Calculated properties

- LaTe [Fm-3m], on the lattice of CeTe: DFT (LDA) calculated band-gap energy 0.00 eV; vs measured: unstrained LaTe (NaCl type, Fm-3m): band gap = 0 eV (a metal, no gap)
- TiOF2 [P4/mmm]: DFT-HSE06 calculated band-gap energy 3.82 eV; vs measured: TiOF2 (cubic, Pm-3m): band gap = 2.97 eV (powder, UV-Vis diffuse reflectance)
- SnPbO2 [Pma2]: HSE06@PBE calculated band-gap energy 2.27 eV
- Ge4S2TeSe [Pm]: DFT-HSE06 calculated band-gap energy 1.24 eV
- ordered W0.5Mo0.5O3 [Amm2], -2% biaxial strain in the (001) plane: DFT-r2SCAN calculated band-gap energy 2.12 eV
- ScGe2SbS5 [P3m1]: PBE0 calculated band-gap energy 1.72 eV
- SnBi2PbO6 [R3], +2% biaxial strain in the (10-10) plane: HSE06@PBE calculated band-gap energy 3.14 eV
- SnTiS4 [I-4m2], at 1.5 GPa: DFT-HSE06 calculated band-gap energy 1.30 eV
- ordered Pd2Ge0.5Si0.5 [P-6m2]: DFT (LDA) calculated band-gap energy 0.00 eV
- C3Si [P-4m2]: GW (G0W0@PBE) calculated band-gap energy 2.13 eV
- ordered Ga0.875Al0.125As [P3m1]: HSE06@PBE calculated band-gap energy 1.31 eV
- GaBP2 [R3m], -3% biaxial strain in the (0001) plane: LAK calculated band-gap energy 0.66 eV
- Zn4P3 [R-3m]: DFT (LDA) calculated band-gap energy 0.00 eV
- BeZn2SSe2 [P3m1]: GW (G0W0@PBE) calculated band-gap energy 3.03 eV
- ordered Ta0.5Nb0.5C [P-6m2], +0.75% biaxial strain in the (10-10) plane: AM05 calculated band-gap energy 0.00 eV
- Sc3Al2N5 [R-3m]: DFT-PBE calculated band-gap energy 0.49 eV
- ZrSnS4 [P-3m1]: DFT-PBE calculated band-gap energy 0.70 eV
- B2 RbCl, +0.5% biaxial strain in the (110) plane: GW (G0W0@LDA) calculated band-gap energy 7.71 eV; vs measured: unstrained RbCl (NaCl type, Fm-3m): band gap = 8.2 eV
- rhombohedral GeTe: GW (G0W0@PBE) calculated band-gap energy 0.80 eV; vs measured: optical gap = 0.5 eV
- hexagonal GeSb4Te7 [P-3m1], +2.4% biaxial strain in the (0001) plane: r2SCAN+rVV10 calculated band-gap energy 0.24 eV; vs measured: GeSb4Te7 (amorphous): optical gap = 0.5 eV (film, optical transmission)
- MgCdZn2O4 [Amm2], +0.8% uniaxial strain along [010]: DFT-r2SCAN calculated band-gap energy 1.13 eV
- Al3CuNi [P3m1], at 10 GPa: DFT-PBE calculated band-gap energy 0.00 eV
- AlVHfC [P-6m2], P3m1 order with 0% unlike pairs: optB88-vdW calculated band-gap energy 0.00 eV
- Zn2SSe [Cm]: PBE+D3(BJ) calculated band-gap energy 1.71 eV